Relaxed structures from a DFT study of Nb on Mg's site in MgAl2O4 (Fd-3m)

They can include metastable forms and reference structures, such as a clean host or a free molecule. Learned potentials proposed many of the starting structures, and made any amorphous part.

A periodic cell (Al52Mg25NbO104, charge +2, atomic moments summing to 0.9 μB), relaxed in r2SCAN:
182
Lattice="12.1271 4.0424 0 4.0424 0 12.1271 0 -12.1271 4.0424" pbc="T T T"
Mg 9.097 1.004 1.006
O 1.906 -2.128 1.902
O 10.002 -2.141 1.917
O 4.133 0.118 1.904
O 12.242 0.083 1.906
Al 2.033 -4.064 2.027
Al 8.088 -2.026 2.025
Al 6.083 -0.009 2.029
Al 12.122 1.936 2.028
O 3.933 -4.153 2.132
O 6.172 -1.91 2.131
O 7.984 -0.112 2.132
O 10.233 2.138 2.121
Mg 7.063 -5.049 3.03
Mg 11.105 -1.011 3.033
Mg 3.052 -1.037 3.05
O 6.167 -8.2 3.934
O 3.931 -5.954 3.935
O 10.231 -4.159 3.945
O 2.134 -4.144 3.929
O 7.978 -1.909 3.933
O 6.173 -0.105 3.928
O 12.029 2.138 3.918
Al 8.071 -8.088 4.035
Al 2.032 -6.043 4.04
Al 10.041 -6.05 4.045
O 12.038 -5.936 3.953
Al 4.052 -4.043 4.048
Al 12.12 -3.958 4.038
Al 6.071 -2.024 4.048
Al 8.089 0.001 4.041
Al 10.106 2.016 4.046
O 1.905 0.119 4.131
O 10.003 0.118 4.15
O 8.206 1.918 4.144
O 4.132 -10.227 4.159
O 1.904 -7.98 4.163
O 10.02 -7.964 4.16
O 8.182 -6.174 4.158
O 5.958 -3.933 4.157
O 4.162 -2.136 4.159
O 12.241 -2.106 4.159
Mg 5.052 1.011 5.048
Nb 1.011 -11.117 5.051
Mg 5.056 -7.068 5.053
Mg 9.09 -3.026 5.058
Mg 13.142 1.008 5.061
O 5.966 -10.219 5.949
O 8.185 -7.973 5.95
O 10.019 -6.182 5.95
O 8.199 0.118 5.947
O 10.003 1.921 5.947
O 1.908 -6.148 5.955
O 4.155 -3.931 5.957
O 12.242 -3.936 5.95
O 5.959 -2.13 5.956
Al 4.107 -10.095 6.063
Al 10.043 -8.097 6.064
Al 2.027 -8.001 6.074
Al 8.07 -6.056 6.076
Al 6.064 -4.04 6.067
Al 4.05 -2.026 6.066
Al 12.116 -1.995 6.077
Al 2.027 -0.007 6.079
Al 10.105 0.007 6.067
O 2.11 -9.982 6.154
O 3.917 -8.204 6.163
O 12.04 -8.21 6.155
O 6.172 -5.954 6.177
O 7.982 -4.155 6.179
O 2.133 -1.905 6.173
O 10.214 -1.909 6.175
O 3.929 -0.107 6.168
O 12.014 -0.1 6.178
Mg 7.076 -9.097 7.08
Mg 3.038 -5.037 7.082
Mg 11.094 -5.024 7.1
Mg 7.083 -1.009 7.059
O 3.909 -10.005 7.951
O 2.12 -8.204 7.961
O 10.24 -8.188 7.952
O 7.98 -5.958 7.976
O 6.174 -4.155 7.978
O 3.934 -1.906 7.979
O 12.013 -1.911 7.977
O 10.211 -0.106 7.978
Al 2.021 -10.094 8.15
Al 4.045 -8.08 8.085
Al 6.061 -6.065 8.085
Al 8.078 -4.039 8.093
Al 10.099 -2.011 8.092
Al 4.038 -0.006 8.072
Al 12.124 0.005 8.091
Al 14.145 2.016 8.086
Al 12.128 -8.098 8.151
O 5.945 -7.982 8.185
O 4.146 -6.181 8.188
O 12.242 -6.183 8.176
O 9.984 -3.918 8.209
O 8.185 -2.121 8.205
O 5.952 0.112 8.181
O 14.036 0.11 8.196
O 12.237 1.913 8.198
Mg 9.1 -7.078 9.096
Mg 5.052 -3.038 9.091
Mg 13.133 -3.026 9.098
Mg 9.094 1.011 9.099
O 4.146 -7.986 9.984
O 12.241 -7.975 10.009
O 5.948 -6.184 9.99
O 14.035 -6.176 10.008
O 8.187 -3.928 10.006
O 9.988 -2.122 10.008
Al 6.066 -0.013 10.041
O 4.161 0.12 10.019
O 12.237 0.107 9.999
O 14.035 1.903 9.993
Al 8.089 -10.103 10.101
Al 6.064 -8.088 10.1
Al 4.039 -6.071 10.101
Al 12.118 -6.057 10.124
Al 10.103 -4.038 10.115
Al 8.087 -2.027 10.106
Al 14.146 -0.008 10.104
Al 12.128 2.016 10.102
O 6.174 -9.997 10.206
O 7.976 -8.196 10.212
O 10.219 -5.954 10.212
O 3.935 -4.157 10.216
O 12.02 -4.155 10.214
O 6.163 -1.904 10.231
O 14.258 -1.917 10.217
O 7.953 -0.102 10.24
O 10.215 2.13 10.221
Mg 3.032 -9.088 11.117
Mg 11.114 -9.1 11.13
Mg 7.078 -5.077 11.106
Mg 11.134 -1.02 11.119
Mg 15.142 3.006 11.099
O 7.974 -9.999 12.018
O 6.172 -8.201 12.017
O 14.264 -8.192 12.026
O 3.931 -5.969 12.014
O 12.02 -5.955 12.023
O 10.218 -4.154 12.019
O 7.961 -1.905 12.028
O 6.154 -0.126 12.037
O 14.263 -0.115 12.02
O 12.026 2.136 12.019
Al 6.075 -10.1 12.108
Al 8.09 -8.083 12.121
Al 10.106 -6.065 12.13
Al 4.036 -4.071 12.116
Al 12.127 -4.046 12.132
Al 6.072 -2.108 12.118
Al 14.149 -2.029 12.127
Al 8.152 -0.015 12.127
Al 10.121 2.024 12.118
O 4.158 -10.217 12.226
O 9.999 -7.974 12.237
O 8.197 -6.175 12.236
O 5.953 -3.962 12.238
O 14.044 -3.944 12.248
O 4.161 -2.13 12.244
O 12.244 -2.14 12.244
O 10.012 0.109 12.241
Mg 5.059 -7.074 13.134
Mg 13.138 -7.072 13.144
Mg 9.101 -3.039 13.14
O 8.201 -7.971 14.031
O 9.999 -6.174 14.04
O 12.244 -3.941 14.048
O 5.949 -10.226 14.06
Al 4.044 -10.093 14.084
Al 10.108 -8.082 14.143
Al 8.094 -6.064 14.145
Al 14.146 -4.038 14.148
O 3.944 -8.202 14.275
O 12.021 -8.194 14.265
O 6.176 -5.963 14.265
O 14.282 -5.962 14.283
Mg 7.094 -9.07 15.141

A periodic cell (Al24Mg11NbO48, atomic moments summing to 2.2 μB), relaxed in r2SCAN:
84
Lattice="-8.0847 -4.0424 4.0424 -4.0424 4.0424 8.0847 -4.0424 8.0847 -4.0424" pbc="T T T"
Al -4.052 6.017 -2.015
Al -6.099 8.035 -2.024
O -5.985 6.119 -1.888
O -10.019 3.829 -0.188
O -4.153 6.145 -0.101
O -5.958 7.946 -0.105
Al -2.049 1.98 -0.01
Al -8.092 4.016 -0.001
Al -6.063 6.036 -0.001
O -3.952 1.874 0.11
O -6.182 4.127 0.121
O -7.977 5.936 0.137
Mg -7.077 0.977 1.01
Mg -7.066 9.085 0.987
Nb -10.963 5.172 1.167
O -3.961 0.066 1.915
O -10.211 1.876 1.92
O -2.159 1.867 1.908
O -7.983 4.15 1.922
O -6.148 5.931 1.917
Al -4.057 1.982 2.018
Al -6.065 4.008 2.018
O -8.185 -0.142 2.137
O -5.966 2.101 2.128
O -12.319 3.828 2.111
O -4.162 3.897 2.12
Al -8 6.085 2.066
Al -10.059 8.156 2.071
O -8.136 8.005 2.165
O -9.843 6.311 2.285
Mg -5.083 -1.062 3.043
Mg -9.099 3.005 3.032
Mg -5.041 7.06 3.035
O -8.269 -1.971 3.862
O -9.994 -0.142 3.945
O -4.164 2.1 3.921
O -5.96 3.903 3.92
Al -8.083 -0.035 4.047
Al -6.069 2.002 4.037
Al -12.133 4.016 4.039
Al -4.047 4.006 4.026
O -8.142 6.176 3.988
O -9.966 8.004 3.993
O -10.209 4.151 4.147
Al -10.064 6.085 4.13
Al -8.058 8.075 4.073
O -6.165 0.093 4.179
O -7.975 1.883 4.156
O -11.993 5.936 4.151
O -6.15 8.171 4.167
O -7.965 9.96 4.166
Mg -11.121 0.977 5.053
Mg -7.062 5.005 5.068
Mg -11.144 9.084 5.064
O -12.01 4.127 5.948
O -3.94 4.109 5.921
O -7.951 0.091 5.965
O -6.166 1.925 5.964
O -10.214 5.931 5.982
Al -14.155 8.035 6.032
O -7.964 8.171 5.98
Al -8.093 2.002 6.062
Al -10.112 4.008 6.065
Al -12.131 6.036 6.067
O -14.019 6.12 6.146
Al -6.054 8.057 6.076
O -10.003 2.101 6.164
O -8.211 3.904 6.17
O -5.974 6.154 6.156
O -12.236 7.946 6.173
Mg -9.09 -1.06 7.047
Mg -5.023 3.03 7.108
Mg -9.096 7.06 7.09
O -8.21 2.1 7.966
O -10.012 3.896 7.969
O -12.231 6.145 7.977
Al -10.112 1.982 8.074
Al -8.106 4.005 8.084
Al -14.145 6.017 8.079
O -10.216 0.066 8.17
O -12.021 1.874 8.179
O -6.211 4.11 8.191
O -10.222 1.867 9.972
Al -12.141 1.979 10.082

A periodic cell (Al24Mg11NbO48, charge +3), relaxed in HSE06:
84
Lattice="-8.0847 -4.0424 4.0424 -4.0424 4.0424 8.0847 -4.0424 8.0847 -4.0424" pbc="T T T"
Al -4.037 5.945 -2.022
O -5.912 6.197 -1.935
O -4.12 6.207 -0.153
O -5.915 7.991 -0.147
Al -2.118 2.012 0
O -10.057 3.984 -0.046
Al -7.98 4.047 -0.004
Al -6.036 6.075 -0.019
O -3.953 1.898 0.118
O -6.138 4.172 0.098
O -7.971 5.957 0.102
Mg -7.08 1.009 1.019
Nb -11.117 5.055 1.006
Mg -7.073 9.095 1.002
O -3.951 0.115 1.903
O -10.217 1.895 1.906
O -2.112 1.894 1.896
O -7.981 4.175 1.888
O -6.135 5.962 1.883
Al -2.117 -0.003 2.014
Al -4.059 2.026 2.024
Al -6.034 4.04 2.019
Al -7.978 6.068 2.01
O -5.963 2.141 2.128
O -4.14 3.926 2.114
O -12.169 3.987 2.067
O -10.056 6.12 2.063
O -8.222 7.943 2.111
O -8.18 -0.15 2.16
Mg -5.053 -0.992 3.01
Mg -9.081 3.037 3.041
Mg -5.032 7.053 3.029
O -9.962 -0.15 3.942
O -4.152 2.131 3.928
O -5.944 3.951 3.918
O -8.231 6.147 3.892
O -10.011 7.942 3.9
O -8.133 -1.971 3.989
Al -8.084 0.104 4.039
Al -6.057 2.048 4.028
Al -4.044 4.034 4.016
Al -8.092 8.05 4.03
Al -12.126 4.047 4.142
O -10.234 4.176 4.142
Al -10.112 6.068 4.147
O -6.185 0.103 4.158
O -7.969 1.941 4.154
O -12.019 5.957 4.152
O -6.176 8.138 4.157
O -7.965 9.978 4.158
Mg -11.103 1.009 5.043
Mg -7.072 5.05 5.05
Mg -11.12 9.095 5.05
O -7.964 0.102 5.937
O -6.182 1.94 5.94
O -7.966 8.137 5.947
O -12.024 4.172 5.985
O -3.917 4.156 5.965
O -10.24 5.962 5.989
Al -6.066 0.104 6.056
Al -8.094 2.048 6.066
Al -10.104 4.04 6.088
Al -12.142 6.074 6.088
Al -6.049 8.044 6.073
O -9.994 2.141 6.16
O -8.204 3.951 6.178
O -5.915 6.14 6.207
O -14.057 6.197 6.21
O -12.27 7.99 6.208
Mg -9.112 -0.992 7.069
Mg -5.064 3.022 7.059
Mg -9.094 7.053 7.091
O -8.195 2.131 7.971
O -10.008 3.925 7.983
O -12.275 6.207 8.002
Al -10.098 2.026 8.063
Al -8.106 4.034 8.079
Al -14.145 5.947 8.086
O -10.219 0.115 8.17
O -12.004 1.898 8.169
O -6.157 4.156 8.205
Al -10.108 -0.003 10.005
O -10.226 1.893 10.011
Al -12.123 2.012 10.003

A periodic cell (Al24Mg11NbO48, charge +2, net moment 1 μB), relaxed in HSE06 with forces of up to 0.32 eV/Å left:
84
Lattice="-8.0847 -4.0424 4.0424 -4.0424 4.0424 8.0847 -4.0424 8.0847 -4.0424" pbc="T T T"
Al -4.045 5.977 -2.017
O -5.936 6.176 -1.922
O -10.023 3.922 -0.081
O -4.14 6.18 -0.132
O -5.929 7.975 -0.136
Al -2.076 2.026 0.001
Al -8.025 4.032 -0.001
Al -6.053 6.062 -0.011
O -3.935 1.907 0.115
O -6.161 4.156 0.105
O -7.984 5.949 0.103
Mg -7.07 1.01 1.011
Nb -11.12 5.051 1.003
Mg -7.07 9.09 0.999
O -3.931 0.117 1.902
O -10.219 1.904 1.903
O -2.107 1.899 1.903
O -7.988 4.166 1.898
O -6.16 5.956 1.894
Al -2.073 -0.01 2.013
Al -4.047 2.028 2.023
Al -6.048 4.04 2.021
Al -8.025 6.071 2.011
O -8.189 -0.121 2.142
O -5.956 2.137 2.131
O -12.204 3.922 2.1
O -4.145 3.929 2.125
O -10.026 6.178 2.096
O -8.207 7.963 2.121
Mg -5.043 -0.989 3.011
Mg -9.082 3.025 3.041
Mg -5.039 7.058 3.026
O -9.98 -0.121 3.934
O -4.15 2.133 3.93
O -5.948 3.946 3.925
O -8.219 6.16 3.903
O -10.002 7.963 3.916
O -8.164 -1.905 3.959
Al -8.088 0.077 4.034
Al -6.056 2.04 4.032
Al -4.045 4.041 4.03
Al -8.089 8.064 4.034
Al -12.124 4.032 4.097
O -10.225 4.166 4.134
O -12.019 5.949 4.138
Al -10.111 6.071 4.097
O -6.179 0.105 4.155
O -7.967 1.93 4.156
O -6.175 8.156 4.153
O -7.967 9.988 4.155
Mg -7.073 5.057 5.05
Mg -11.111 1.01 5.053
Mg -11.124 9.09 5.053
O -7.968 0.105 5.943
O -6.181 1.928 5.942
O -7.969 8.156 5.947
O -12.018 4.156 5.961
O -3.924 4.16 5.971
O -10.229 5.956 5.963
Al -6.06 0.075 6.062
Al -8.091 2.04 6.066
Al -10.101 4.04 6.074
Al -12.133 6.061 6.07
Al -6.056 8.063 6.067
O -9.992 2.138 6.167
O -8.198 3.946 6.175
O -14.044 6.176 6.187
O -5.928 6.158 6.195
O -12.259 7.975 6.193
Mg -9.112 -0.989 7.08
Mg -5.064 3.018 7.058
Mg -9.096 7.058 7.084
O -8.193 2.133 7.973
O -9.997 3.928 7.977
O -12.254 6.18 7.982
Al -10.099 2.028 8.076
Al -8.092 4.041 8.077
Al -14.14 5.977 8.077
O -10.221 0.117 8.191
O -12.008 1.907 8.188
O -6.151 4.16 8.198
Al -10.11 -0.01 10.049
O -10.219 1.899 10.015
Al -12.122 2.026 10.047

A periodic cell (Al24Mg11NbO48, charge +1, net moment 2 μB), relaxed in HSE06:
84
Lattice="-8.0847 -4.0424 4.0424 -4.0424 4.0424 8.0847 -4.0424 8.0847 -4.0424" pbc="T T T"
Al -4.052 6.021 -2.013
O -5.959 6.168 -1.908
O -9.957 3.896 -0.15
O -4.156 6.168 -0.108
O -5.959 7.968 -0.107
Al -2.064 2.031 -0.014
Al -8.039 4.029 -0.012
Al -6.063 6.06 -0.001
O -3.938 1.908 0.109
O -6.164 4.15 0.111
O -7.985 5.946 0.113
Mg -7.066 1.009 1.004
Nb -11.118 5.05 1.004
Mg -7.075 9.095 1.007
O -3.935 0.115 1.902
O -10.221 1.924 1.902
O -2.118 1.906 1.902
O -7.983 4.155 1.904
O -6.165 5.948 1.908
Al -2.062 -0.009 2.027
Al -4.044 2.025 2.021
Al -6.058 4.036 2.024
Al -8.041 6.07 2.029
O -8.199 -0.103 2.122
O -5.953 2.129 2.132
O -4.15 3.927 2.13
O -8.189 7.979 2.134
O -12.272 3.895 2.166
O -9.959 6.206 2.163
Mg -5.04 -1.001 3.017
Mg -9.082 3.02 3.04
Mg -5.05 7.071 3.029
O -8.23 -1.874 3.892
O -10 -0.103 3.923
O -4.151 2.13 3.93
O -5.951 3.93 3.93
O -8.189 6.176 3.933
O -9.989 7.979 3.933
Al -8.093 0.041 4.03
Al -6.058 2.021 4.035
Al -4.046 4.039 4.037
Al -8.083 8.084 4.04
Al -12.135 4.03 4.083
O -10.219 4.155 4.139
O -12.009 5.946 4.138
Al -10.093 6.07 4.082
O -6.174 8.188 4.149
O -6.176 0.095 4.153
O -7.967 1.913 4.155
O -7.968 10.009 4.154
Mg -7.073 5.049 5.05
Mg -11.116 9.095 5.048
Mg -11.118 1.009 5.056
O -7.969 0.095 5.946
O -6.177 1.912 5.945
O -7.973 8.188 5.949
O -12.011 4.15 5.958
O -3.927 4.157 5.963
O -10.214 5.948 5.958
Al -6.054 0.038 6.069
Al -8.087 2.021 6.065
Al -10.099 4.036 6.064
Al -12.123 6.06 6.06
Al -6.063 8.086 6.059
O -9.991 2.129 6.169
O -8.192 3.93 6.171
O -14.03 6.168 6.163
O -5.957 6.178 6.166
O -12.23 7.968 6.164
Mg -9.106 -1.001 7.082
Mg -5.064 3.021 7.059
Mg -9.093 7.071 7.073
O -8.193 2.13 7.971
O -9.992 3.927 7.972
O -12.23 6.168 7.966
Al -10.102 2.025 8.079
Al -8.086 4.039 8.076
Al -14.136 6.021 8.071
O -10.221 0.115 8.187
O -12.014 1.908 8.184
O -6.16 4.157 8.195
O -10.22 1.906 10.005
Al -10.095 -0.009 10.061
Al -12.136 2.031 10.059

A periodic cell (Al24Mg11NbO48, net moment 3 μB), relaxed in HSE06:
84
Lattice="-8.0847 -4.0424 4.0424 -4.0424 4.0424 8.0847 -4.0424 8.0847 -4.0424" pbc="T T T"
Al -4.053 6.085 -2.03
O -5.968 6.169 -1.912
O -9.947 3.832 -0.177
O -4.161 6.173 -0.105
O -5.968 7.98 -0.099
Al -2.097 2.037 -0.012
Al -8.042 4.041 -0.029
Al -6.052 6.075 -0.008
O -3.972 1.913 0.113
O -6.164 4.149 0.113
O -7.924 5.958 0.108
Nb -10.949 5.236 0.828
Mg -7.068 1.017 1.002
Mg -7.088 9.108 0.988
O -3.973 0.099 1.926
O -10.22 1.92 1.893
O -2.166 1.916 1.906
O -8.002 4.174 1.893
O -6.165 5.953 1.917
Al -2.045 -0.001 2.027
Al -4.069 2.013 2.03
Al -6.069 4.05 2.016
Al -8.044 6.096 2.024
O -8.211 -0.089 2.113
O -5.976 2.151 2.131
O -4.168 3.932 2.128
O -8.192 8.003 2.128
O -12.294 3.905 2.162
O -9.951 6.245 2.233
Mg -9.12 3.05 3.019
Mg -5.055 7.092 3.012
Mg -5.124 -1.062 3.086
O -8.326 -1.851 3.876
O -10.029 -0.081 3.916
O -4.173 2.152 3.935
O -5.97 3.947 3.929
O -8.184 6.203 3.94
O -9.993 8.014 3.94
Al -8.111 0.06 4.019
Al -6.082 2.053 4.039
Al -4.058 4.048 4.028
Al -12.136 4.053 4.026
Al -8.093 8.106 4.043
O -6.191 0.184 4.149
O -12.014 5.97 4.147
Al -10.1 6.091 4.085
O -6.177 8.197 4.14
O -7.972 10.007 4.138
O -8.002 1.946 4.153
O -10.217 4.173 4.151
Mg -7.093 5.058 5.05
Mg -11.129 9.122 5.045
Mg -11.139 1.017 5.056
O -7.978 0.106 5.936
O -12.016 4.161 5.939
O -7.983 8.214 5.944
O -6.194 1.948 5.96
O -3.935 4.172 5.961
O -10.217 5.966 5.956
Al -12.131 6.064 6.048
Al -6.056 0.065 6.069
Al -8.101 2.041 6.059
Al -10.114 4.049 6.054
O -14.032 6.166 6.138
O -5.986 6.196 6.15
O -12.231 7.98 6.149
Al -6.086 8.102 6.056
O -10.007 2.136 6.161
O -8.212 3.943 6.173
Mg -9.105 -1.019 7.057
Mg -5.065 3.052 7.086
Mg -9.096 7.092 7.063
O -8.212 2.132 7.956
O -10.014 3.934 7.958
O -12.22 6.165 7.95
Al -10.12 2.026 8.056
Al -8.112 4.038 8.095
Al -14.141 6.023 8.061
O -10.234 0.105 8.163
O -12.04 1.911 8.166
O -6.209 4.161 8.193
O -10.231 1.914 9.925
Al -10.096 -0.004 10.045
Al -12.153 2.048 10.051

A periodic cell (Al24Mg11NbO48, charge -1, net moment 4 μB), relaxed in HSE06 with forces of up to 0.11 eV/Å left:
84
Lattice="-8.0847 -4.0424 4.0424 -4.0424 4.0424 8.0847 -4.0424 8.0847 -4.0424" pbc="T T T"
Al -4.039 6.071 -2.012
Al -6.076 8.061 -2.005
O -5.961 6.15 -1.892
O -10.002 3.821 -0.252
O -4.146 6.153 -0.08
O -5.956 7.966 -0.084
Al -2.059 1.998 -0.025
Al -8.09 4.052 -0.021
Al -6.041 6.06 0.004
O -3.955 1.885 0.11
O -6.17 4.139 0.116
O -7.903 5.959 0.116
Mg -7.071 1.006 1.001
Nb -10.915 5.274 1
Mg -7.087 9.096 0.979
O -3.971 0.068 1.933
O -10.209 1.902 1.905
O -2.171 1.886 1.902
O -7.982 4.165 1.903
O -6.157 5.943 1.928
Al -4.062 1.986 2.021
Al -6.066 4.033 2.006
Al -8.036 6.093 2.046
O -8.198 -0.111 2.106
O -5.966 2.134 2.116
O -4.161 3.912 2.11
O -12.298 3.868 2.191
O -8.168 8.012 2.151
O -9.883 6.29 2.353
Mg -9.128 3.058 3.011
Mg -5.054 7.083 3.025
Mg -5.145 -1.1 3.111
O -8.318 -1.935 3.785
O -9.999 -0.117 3.925
O -4.167 2.131 3.915
O -5.961 3.93 3.911
Al -8.077 -0.009 4.024
Al -6.08 2.045 4.033
Al -12.121 4.044 4.041
Al -4.039 4.022 4.005
O -8.143 6.209 3.986
O -9.97 8.037 3.989
O -7.995 1.933 4.142
Al -10.077 6.097 4.141
Al -8.075 8.104 4.066
O -6.164 8.2 4.147
O -6.172 0.195 4.15
O -10.2 4.163 4.188
O -11.993 5.957 4.19
O -7.968 9.994 4.158
Mg -11.108 0.991 5.058
Mg -7.077 5.024 5.051
Mg -11.133 9.121 5.066
O -7.967 0.138 5.943
O -3.941 4.129 5.894
O -6.172 1.952 5.964
O -12.002 4.145 5.962
O -10.204 5.953 5.996
O -7.966 8.209 5.972
Al -6.042 0.061 6.091
Al -8.088 2.032 6.05
Al -10.107 4.032 6.074
O -14.018 6.126 6.124
Al -12.13 6.053 6.068
O -5.997 6.187 6.123
Al -6.066 8.087 6.057
O -9.997 2.125 6.164
O -8.203 3.927 6.181
O -12.225 7.965 6.155
Mg -9.041 -1.08 7.014
Mg -5.023 3.061 7.101
Mg -9.081 7.087 7.084
O -8.204 2.12 7.957
O -10.007 3.916 7.968
O -12.229 6.168 7.966
O -10.206 0.069 8.133
O -12.024 1.889 8.148
Al -10.105 1.995 8.053
Al -8.104 4.014 8.103
Al -14.15 6.039 8.062
O -6.209 4.128 8.2
O -10.223 1.882 9.913
Al -10.103 -0.034 10.036
Al -12.146 2.005 10.043

A periodic cell (Al24Mg11NbO48, charge -2, net moment 3 μB), relaxed in HSE06 with forces of up to 0.12 eV/Å left:
84
Lattice="-8.0847 -4.0424 4.0424 -4.0424 4.0424 8.0847 -4.0424 8.0847 -4.0424" pbc="T T T"
Al -4.032 6.071 -2.004
O -5.974 6.132 -1.865
O -9.967 3.877 -0.178
O -4.143 6.167 -0.087
O -5.971 7.966 -0.087
Al -2.077 1.901 -0.012
Al -8.104 4.061 -0.01
Al -6.064 6.062 0.009
O -3.996 1.869 0.104
O -6.188 4.154 0.111
O -7.958 5.969 0.126
Nb -11.213 5.457 0.914
Mg -7.105 0.972 1.049
Mg -7.095 9.145 0.976
O -2.234 1.827 1.907
O -7.988 4.181 1.916
O -6.165 5.96 1.915
Al -2.115 -0.056 2.048
O -4.088 0.064 1.979
O -10.172 1.893 1.951
Al -4.105 1.968 2.007
Al -6.077 4.041 2.001
Al -8.049 6.115 2.037
Al -10.059 -0.029 2.063
O -6 2.15 2.12
O -4.172 3.919 2.052
Al -10.017 8.255 2.106
O -8.156 -0.221 2.177
O -12.301 3.877 2.154
O -9.885 6.31 2.236
O -8.112 8.044 2.199
Mg -5.049 7.089 3.025
Mg -5.255 -1.091 3.139
Mg -9.072 3.035 3.051
O -8.562 -2.854 3.559
O -4.139 2.151 3.855
O -5.946 3.964 3.886
Al -3.974 4.004 3.925
O -9.946 -0.221 3.966
Al -12.133 4.061 4.019
O -8.161 6.207 3.961
O -9.924 8.043 4.011
Al -6.032 2.105 4.08
O -10.206 4.181 4.134
Al -10.086 6.115 4.074
Al -8.033 8.118 4.089
Al -7.924 -0.1 4.199
O -7.942 1.918 4.181
O -11.996 5.969 4.165
O -6.129 8.218 4.179
O -7.939 10.025 4.184
O -5.989 0.311 4.273
Mg -11.074 0.972 5.018
Mg -7.09 5.025 5.032
Mg -11.147 9.145 5.028
O -3.833 3.978 5.724
O -12.011 4.153 5.934
O -6.105 2.093 6.017
Al -10.121 4.041 6.046
O -10.207 5.96 5.958
O -7.944 8.218 5.993
O -7.849 0.311 6.134
O -10.003 2.15 6.122
Al -8.042 2.105 6.09
O -13.987 6.132 6.149
Al -12.113 6.063 6.059
O -6.035 6.2 6.086
O -8.236 3.964 6.176
O -12.209 7.966 6.151
Mg -8.983 -1.091 6.868
Mg -9.097 7.089 7.073
Mg -4.957 3.256 7.165
O -10.144 0.064 8.034
Al -10.115 1.967 8.018
O -8.267 2.152 7.984
O -10.07 3.919 7.951
O -12.209 6.167 7.979
O -12.018 1.869 8.126
Al -8.198 4.004 8.148
Al -14.126 6.071 8.091
O -6.397 3.979 8.289
O -10.216 1.827 9.889
Al -10.075 -0.056 10.009
Al -12.136 1.901 10.044

A periodic cell (Al24Mg11NbO48, charge -3, net moment 4 μB), relaxed in HSE06:
84
Lattice="-8.0847 -4.0424 4.0424 -4.0424 4.0424 8.0847 -4.0424 8.0847 -4.0424" pbc="T T T"
Al -4.035 6.105 -2.006
Al -6.153 8.035 -1.975
O -5.973 6.136 -1.841
O -9.937 3.896 -0.184
O -4.143 6.186 -0.071
O -5.975 7.98 -0.065
Al -2.022 1.95 0.012
Al -8.094 4.077 -0.006
Al -6.057 6.078 0.025
O -3.975 1.872 0.108
O -6.171 4.165 0.119
O -7.945 5.977 0.134
Nb -11.289 5.493 0.831
Mg -7.082 1.001 1.033
Mg -7.096 9.178 0.988
O -2.256 1.83 1.931
O -10.183 1.93 1.935
O -7.964 4.189 1.923
O -6.156 5.973 1.929
Al -10.073 0.018 2.047
O -4.113 0.067 1.992
Al -4.11 1.965 2.008
Al -6.066 4.056 2.013
Al -8.055 6.118 2.046
O -8.176 -0.152 2.122
O -5.997 2.169 2.119
O -4.169 3.931 2.061
Al -10.028 8.216 2.09
O -12.303 3.896 2.183
O -8.11 8.055 2.193
O -9.863 6.305 2.255
Mg -9.082 3.065 3.036
Mg -5.045 7.106 3.047
Mg -5.277 -1.101 3.157
O -4.147 2.145 3.844
O -10 -0.153 3.936
O -5.935 3.972 3.899
Al -3.951 3.997 3.933
Al -12.125 4.076 4.025
O -8.14 6.228 3.976
O -9.924 8.053 4.009
Al -6.034 2.111 4.087
Al -10.071 6.117 4.063
Al -8.037 8.142 4.08
Al -7.948 -0.088 4.179
O -7.947 1.946 4.173
O -10.194 4.188 4.155
O -11.983 5.976 4.175
O -6.137 8.261 4.158
O -7.941 10.047 4.178
O -5.996 0.321 4.27
Mg -11.083 1 5.036
Mg -7.068 5.048 5.047
Mg -11.132 9.17 5.023
O -3.768 3.89 5.703
O -11.996 4.163 5.947
O -6.107 2.098 6.01
O -10.187 5.974 5.963
O -6.053 6.285 6.046
Al -14.099 8.034 5.966
O -7.96 8.259 5.98
O -7.847 0.325 6.13
Al -8.027 2.114 6.085
O -9.994 2.17 6.123
Al -10.104 4.056 6.052
O -13.952 6.133 6.149
Al -12.091 6.077 6.063
O -12.187 7.981 6.144
O -8.217 3.975 6.183
Mg -8.956 -1.101 6.841
Mg -4.963 3.25 7.147
Mg -9.067 7.106 7.076
O -4.625 5.139 7.463
O -10.056 3.931 7.949
O -10.12 0.071 8
Al -10.104 1.965 8.009
O -8.265 2.155 7.976
O -12.188 6.188 7.976
O -12.011 1.869 8.139
Al -14.124 6.105 8.083
Al -8.179 4.005 8.163
O -6.401 3.928 8.344
O -10.201 1.829 9.864
Al -12.122 1.967 10.067
